Simulation summary

crystal; symmetry; case; lab value; functional; remark; result
dimagnesium plumbide(111); Fm-3m, no. 225; 15.9 Å film; -; EAM (force field); -; surface energy 0.27 J/m²
CoPd; R-3m, no. 166; -; CoPd (alloy, Fm-3m): ordered moment = 2 μB (for Co, neutron diffuse scattering); DFT-LDA; -; "density of states within about 0.4 eV of the Fermi level 1.199 states/eV per atom; spin polarisation near the Fermi level -67.69 %; largest spin moment on one atom 1.838 μB"
alpha-cristobalite silicon(IV) oxide; P41212, no. 92; -; SiO2 (amorphous, fused silica): band gap = 9.0 eV (298 K); HSE06@PBE; -; "theoretical widest gap near the Fermi level 7.404 eV; theoretical gap between filled and empty levels 7.404 eV"
Co4HfZrSi4(010); C2/m, no. 12; 5.6 Å film; -; PW91; -; theoretical band gap 0.00 eV
Ga3PAs2; Imm2, no. 44; -; -; r2SCAN+rVV10; doubtful: it includes the strain energy of another functional's geometry; formation energy -0.45 eV per atom
WO3; Pm-3m; N substituting for O, 1 in 24; -; DFT (PBEsol); -; "net spin moment of the cell 1 μB; largest spin moment on one atom 0.464 μB"
Si2CGe(11-20); R3m, no. 160; 7.0 Å film; -; DFT (PBEsol); -; theoretical band gap 0.00 eV
KLiBi2O6; R3, no. 146; point defect Bi_i⁰, 30-atom cell, from the pure elements; -; PET-OMat-S (machine-learned potential); -; formation energy -2.84 eV
AgIn; P-6m2, no. 187; -; -; DFT (PBE); -; "lattice constant a 3.248 Å; lattice constant c 4.686 Å; density 8.638 g/cm³; mean distance to the nearest neighbour 3.001 Å; shortest distance between two atoms 3.001 Å"
Ti2NbN3; I4/mmm; (110) surface, 8.6 Å film; -; DFT (PBE); -; theoretical band gap 0.00 eV
In2BiTe3(10-10); P-3m1, no. 164; 15.3 Å film; -; DFT (PBE); -; work function 4.04 eV
In7SnSb6As2; Cm, no. 8; far pair; -; PET-OMat-S (machine-learned potential); -; interaction energy of the pair (negative for attraction) 0.170 eV